compound; symmetry; system; theory; result; observed
Sr3Al3Si2SbO14; #150; -; RS-DDH; theoretical energy band gap 7.44 eV; -
Ir3Rh2; #139; -; PBEsol+SOC; electronic DOS in a window of about ±0.2 eV centered on the Fermi energy 1.092 states/eV per atom; -
MgV3N; #221; constrained to the MgTi3N lattice; PBEsol; B0 98 GPa; -
M'-YTaO4; -; -; PBEsol; ΔHf -3.37 eV atom⁻¹; formation enthalpy -2067 kJ/mol, or -3.571 eV/atom (M' monoclinic, powder, 298 K, oxide melt solution calorimetry with literature oxide enthalpies)